AgInGe2O6 (R-3) by DFT-HSE06 => calculated smallest direct gap 2.870 eV
CdHgS2 (P-4m2), +1% uniaxial strain along [110] by PBE0@PBE => calculated smallest direct gap 1.851 eV
trigonal In6GaAlN8 (#156), -3% uniaxial strain along [0001] by HSE06@PBE => calculated smallest direct gap 1.403 eV
tetragonal Cs2PdCl4 (#123), on the lattice of Tl2PdCl4 by DFT-HSE06 => calculated smallest direct gap 3.063 eV
CdZn3Se2Te2 (Pm), +1.2% biaxial strain in the (001) plane by HSE06@PBE => calculated smallest direct gap 1.409 eV
orthorhombic FeAs2 (#58) by DFT-PBE => calculated smallest direct gap 0.457 eV
trigonal WMoS3Se (#156), +0.5% biaxial strain in the (0001) plane by HSE06@PBE => calculated smallest direct gap 2.199 eV
monoclinic SiWO5 (#6), +1.5% biaxial strain in the (001) plane by HSE06@PBE => calculated smallest direct gap 4.171 eV
TiSnS3Se (P3m1) by DFT-HSE06 (remark: doubtful: the step to a band edge, which was taken from another method's bands, may not hold here) => calculated smallest direct gap 0.870 eV
rhombohedral Zr3Si3N8 (#146) by DFT-PBEsol => calculated smallest direct gap 2.417 eV
monoclinic Ge4SSe2Te (#6), +2% uniaxial strain along [100] by GW (G0W0@PBE) => calculated smallest direct gap 1.078 eV
monoclinic ordered Ge0.9375Si0.0625 (#6), at 1 GPa by DFT-PBE (remark: doubtful: the gap is so narrow that the bands may be crossed or inverted) => calculated smallest direct gap 0.058 eV
Ga2AlBAs4 (Pm) by GLLB-SC => calculated smallest direct gap 0.992 eV
monoclinic LiAg7O4 (#12), +3% biaxial strain in the (100) plane by mBJ => calculated smallest direct gap 0.715 eV
SnSe, ultrathin sheet, +4.8% biaxial strain in its plane by LDA (VWN) => calculated smallest direct gap 1.252 eV
rhombohedral Li7TaO6 (#146), +4.5% uniaxial strain along [0001], other dimensions held by HSE06@PBE => calculated smallest direct gap 6.649 eV
tetragonal Mg2HfSnO6 (#87) by HSE06@PBE => calculated smallest direct gap 3.866 eV
cubic ordered Sn0.375Si0.625 (#215), on the lattice of Sn3Ge5 by HSE03 => calculated smallest direct gap 0.880 eV
hexagonal Zn4InScO7 (#194), on the lattice of Zn4InGaO7 by DFT-r2SCAN => calculated smallest direct gap 1.888 eV
orthorhombic PbSe (#63), at 2 GPa by HSE06@PBE (remark: doubtful: the k-points may have missed a band edge, or a crossing of bands) => calculated smallest direct gap 1.103 eV [observed: PbSe (rocksalt, Fm-3m) at ambient pressure: smallest direct gap = 0.29 eV (300 K)]
CdI2-type SnSe2 by GW (G0W0@PBE) => calculated smallest direct gap 1.349 eV [observed: smallest direct gap = 1.62 eV (optical measurement)]
orthorhombic InBN2 (#25) by TPSS => calculated smallest direct gap 0.228 eV
trigonal BaMg2Bi2 (#164), -1.2% uniaxial strain along [0001] by DFT-PBE => calculated smallest direct gap 0.771 eV
tetragonal BaTiO3 (P4mm), +1.5% biaxial strain in the (100) plane by GW (G0W0@LDA) => calculated smallest direct gap 3.906 eV [observed: unstrained BaTiO3 (P4mm): smallest direct gap = 3.05 eV (298 K, optical absorption)]
rhombohedral ordered Ge0.25Si0.75 (#160) by GW (G0W0@PBE) => calculated smallest direct gap 1.694 eV
trigonal ordered Ge0.125Si0.875 (#156) by WC => calculated smallest direct gap 0.774 eV
cubic double perovskite Sr2GaSbO6 by DFT-HSE06 => calculated smallest direct gap 2.811 eV
ordered W0.25Mo0.75S2, ultrathin sheet, +3% uniaxial strain along a shortest lattice vector by HSE06@PBE => calculated smallest direct gap 2.069 eV
orthorhombic In2GaAlAs4 (#25), +1.2% biaxial strain in the (010) plane by DFT-HSE06 => calculated smallest direct gap 0.921 eV
Cs3La3Si2I4 (Cc), +1% biaxial strain in the (001) plane by PBE+D3(BJ) => calculated smallest direct gap 0.569 eV
CuPt-ordered InAlP2 (R3m), -3.6% biaxial strain in the (0001) plane by HSE06@PBE => calculated smallest direct gap 2.257 eV [observed: In0.5Al0.5P (zincblende random alloy, F-43m): smallest direct gap = 2.6 eV (film, low-temperature optical absorption)]
cubic perovskite CsCaBr3 (Pm-3m) by DFT-HSE06 => calculated smallest direct gap 5.867 eV